Calculated properties

| compound | symmetry | case | method | remark | result | experiment |
|---|---|---|---|---|---|---|
| AlBN₂ | #115 | (100) in-plane biaxial strain of -2% | HSE06@PBE | - | computed VBM–CBM gap 4.20 eV | - |
| Ir₆GeAs | #166 | - | DFT-PBEsol | - | formation enthalpy 0.32 eV/atom | - |
| ZnSiO₃ | #72 | uniaxial ε_[001] = +2.4%, ε_⊥ = 0 | HSE06@PBE | - | computed direct band gap 5.276 eV | - |
| Li2ClBr | P3m1 | +2% biaxial strain in the (0001) plane, other dimensions held | DFT-PBEsol | - | average nearest-neighbour interatomic distance 2.419 Å; shortest center-to-vertex distance in the Cl coordination polyhedron 2.363 Å; d_max from Cl to its first coordination shell 2.440 Å | - |
| MoW₃Se₄Te₄ | #25 | +2% uniaxial strain parallel to [001] | PBE0@PBE | doubtful: the step to a band edge, which was taken from another method's bands, may not hold here | computed VBM–CBM gap 1.69 eV | - |
| Mo₃TiN₄ | #187 | (112̄0) in-plane biaxial strain of +2% | DFT-PBE | - | computed VBM–CBM gap 0.00 eV | - |
| ZnCd₃Se₄ | #26 | - | DFT-r2SCAN | - | volumetric mass density 5.478 g/cm³; average nearest-neighbour interatomic distance 2.554 Å; unit-cell edge length a 8.528 Å; unit cell dimension b 7.363 Å; unit-cell edge length c 6.937 Å | - |
| A-type Lu₂O₃ | #164 | (0001) in-plane biaxial strain of +1.5% | DFT-PBEsol | - | unit-cell edge length a 3.617 Å; unit-cell edge length c 5.622 Å; volumetric mass density 10.38 g/cm³; average nearest-neighbour interatomic distance 2.236 Å; shortest center-to-vertex distance in the Lu coordination polyhedron 2.166 Å; d_max from Lu to its first coordination shell 2.515 Å | unstrained Lu2O3 (bcc, Ia-3): density = 9.42 g/cm³ |
| Ge₂SnZrO₆ | #225 | - | DFT-r2SCAN | - | volume 13.4 Å³/atom | - |
| orthorhombic TaNaO₃ | #62 | - | DFT-PBEsol | - | volume 11.8 Å³/atom | volume = 11.74 Å³/atom (diffraction) |
| InSc₃N₄ | #166 | -3% uniaxial strain parallel to [0001] | DFT-PBEsol | - | reciprocal of the direction-averaged inverse hole effective mass 0.568 mₑ; E(ε) − E(0) 11.73 meV atom⁻¹; axial stress under uniaxial loading (tensile positive) -10.56 GPa | - |
| In₄Au | #68 | (010) in-plane biaxial strain of -2% | PET-MAD-S 1.6 (machine-learned potential) | - | volume 24.1 Å³/atom | - |
| InGaSSe | P3m1 | - | HSE06@PBE | - | computed direct band gap 1.439 eV | - |
| CuCoSi₂ | #26 | (001) in-plane biaxial strain of -1% | WC | - | D(E) averaged from about 0.2 eV below to about 0.2 eV above E_F 0.295 states/eV per atom | - |
| zinc-blende ZnS | - | - | r2SCAN+rVV10 | - | formation enthalpy -1.02 eV/atom | formation enthalpy = -205.2 kJ/mol (cubic, 298 K) |
| SnAgNi₂ | #225 | (111) in-plane biaxial strain of +0.8% | DFT-PBE | - | volume 15.0 Å³/atom | - |
| BaSrNbO4 | I4mm | - | DFT-PBE | - | volume 15.7 Å³/atom | - |
| AlGa₃N₄ | #8 | - | DFT-r2SCAN | - | unit-cell edge length a 11.65 Å; unit cell dimension b 3.164 Å; unit-cell edge length c 5.477 Å; volumetric mass density 5.449 g/cm³; average nearest-neighbour interatomic distance 1.918 Å; β (conventional cell) 118.0 degrees | - |
| BAl2N3 | P63mc | - | DFT-HSE06 | - | computed direct band gap 5.921 eV | - |
| Zr₂LaNaO₆ | #123 | in the NaLaTi₂O₆ lattice | DFT-HSE06 | - | computed direct band gap 4.907 eV | - |
| pyrochlore Ti₂Yb₂O₇ | - | (001) in-plane biaxial strain of +1.5% | DFT-PBEsol | 4f levels left out | computed VBM–CBM gap 2.43 eV | - |
| SrBiO2I | Cmcm | +0.5% biaxial strain in the (010) plane | DFT-PBEsol | - | d_max from I to its first coordination shell 4.509 Å; strain perpendicular to the (010) plane -0.507 % | - |
| AlGaIn₂O₆ | #8 | uniaxial ε_[010] = +2.25%, ε_⊥ = 0 | rSCAN | - | computed direct band gap 2.590 eV | - |
| SrO2 | I4/mmm | on the lattice of BaO2 | HSE06@PBE | - | computed direct band gap 4.628 eV | - |
| NbWS4 | - | sheet, on the lattice of NbWSe4 | DFT-PBEsol | - | average nearest-neighbour interatomic distance 2.432 Å; height difference Δz between the highest and lowest atoms 3.046 Å; mean distance between the sulfur site and the 3 closest atoms 2.454 Å | - |
| 3C-GaP | - | (001) in-plane biaxial strain of -2% | DFT-PBE | - | E(ε) − E(0) 7.561 meV atom⁻¹; average in-plane normal stress (+ tensile, − compressive) -2.872 GPa | - |
| zincochromite (Cr₂ZnO₄) | - | (001) in-plane biaxial strain of -1.2% | rigid-ion Morse (force field) | not the ground state | lowest zone-center optical phonon frequency (negative if imaginary) 156.5 cm^-1 | - |
| CuNi | #221 | - | SevenNet-0 (machine-learned potential) | - | formation enthalpy 0.05 eV/atom | - |
| CdCaLi₄Ge₂ | #166 | - | DFT-PBEsol | - | D(E) averaged from about 0.2 eV below to about 0.2 eV above E_F 0.242 states/eV per atom | - |
| Re3S4Cl | P-1 | +1.5% biaxial strain in the (001) plane | PBE0@PBE | - | computed VBM–CBM gap 2.68 eV | - |
| Hf₂Si₂PI | #99 | uniaxial ε_[001] = +2%, ε_⊥ = 0 | DFT-PBEsol | - | E(ε) − E(0) 1.732 meV atom⁻¹; axial stress under uniaxial loading (tensile positive) 1.404 GPa | - |
| Bi2WO6 | Cmce | - | DFT-PBEsol | - | computed VBM–CBM gap 0.61 eV | - |